First-principles data

Formula & Symmetry & Theory & Volume [Å³/atom] & experiment \\
\hline
hexagonal cadmium selenide & - & WC & 28.1 & volume = 28.05 Å³/atom (diffraction) \\
HfSnSe$_4$ & Cmmm, No. 65 & PBEsol & 26.3 & - \\